DFT results

LaScSb in I4/mmm was studied in DFT-PBEsol, where its C33 equals 125.9 GPa, its C44 equals 24.20 GPa, its VRH Poisson's ratio equals 0.295, its polycrystalline longitudinal elastic wave velocity v_l equals 4.257 km s⁻¹, its aggregate shear-wave velocity V_S equals 2.294 km s⁻¹ and its Debye temperature derived from elastic moduli equals 252.1 K.

Within r2SCAN+rVV10, AgYAl4 in Immm is found to have a density of states N(E) averaged over approximately E_F ± 0.2 eV of 0.385 states/eV per atom.

Within DFT-PBEsol, PtCuPS₂ in Cmc2₁ is found to have a volume per atom of 16.2 A^3/atom.

ordered Si₀.₅Ge₀.₅O₂ in P1 (pressure: 4 GPa) was studied in DFT-HSE06, where its distance from Ge to its farthest first-shell neighbor equals 1.738 angstrom and its ΔV/V equals -11.30 %.

ordered Mg₀.₅Cd₀.₅O in R3̄m was studied in PET-OMAD-S (machine-learned potential), where its volume per atom equals 11.2 A^3/atom.

CaHfGeO₅ in C2/c ((001) in-plane biaxial strain of +3%) was studied in DFT-r2SCAN (remark: without LO-TO splitting), where its highest-frequency Γ mode without LO–TO splitting equals 854 cm^-1.

Within rVV10, V2CSe2 in R-3m is found to have a C33 of 60.91 GPa, a C44 of 5.21 GPa and a VRH Poisson's ratio of 0.304.

HfTi₂SnC₄ in P3m1 was studied in PET-OMat-S (machine-learned potential), where its G_VRH equals 51.59 GPa, its Hill Young's modulus E_H equals 138.4 GPa, its C11 equals 237.5 GPa, its C12 equals 141.1 GPa, its C13 equals 102.2 GPa and its C33 equals 174.8 GPa.

Within DFT-PBEsol, La₃CuN₃ in P4/mmm is found to have a volume per atom of 17.2 A^3/atom.

Within DFT-PBEsol, Na₃In₂GaO₆ in P3̄1m (remark: without LO-TO splitting) is found to have a highest-frequency Γ mode without LO–TO splitting of 507 cm^-1.

Within DFT (LDA), chalcopyrite CuAlSe₂ in I4̄2d is found to have a volume per atom of 20.8 A^3/atom. When it is measured, the volume is 21.54 Å³/atom (diffraction).

FeCoSn2Si2 in C2 was studied in DFT-r2SCAN (remark: doubtful: the cell and its end members may not have kept one structure), where its enthalpy of mixing ΔH_mix from the I422 end members FeCoSn₄ and FeCoSi₄ equals 203.3 meV per atom.

SrAuCuSi₂ in I4̄m2 (under uniaxial strain of +1.6% in the [001] direction, other dimensions fixed) was studied in DFT-r2SCAN, where its lowest ω_opt(Γ) (< 0 if imaginary) equals 70.64 cm^-1.

Within DFT-r2SCAN, Sn₂Pb₃Se₂Te₃ in R3m is found to have an electron band mass of 0.15 mₑ.

Within DFT-HSE06, MgGa₂GeN₄ in I4̄2m (uniaxial strain ∥ [001]: -1%) is found to have a calculated E_gap of 3.43 eV.

pyrite-type PtP2 in Pa-3 was studied in MACE-MPA-0 (machine-learned potential), where its volume per atom equals 15.9 A^3/atom. Experiment gives it a volume of 15.40 Å³/atom (diffraction).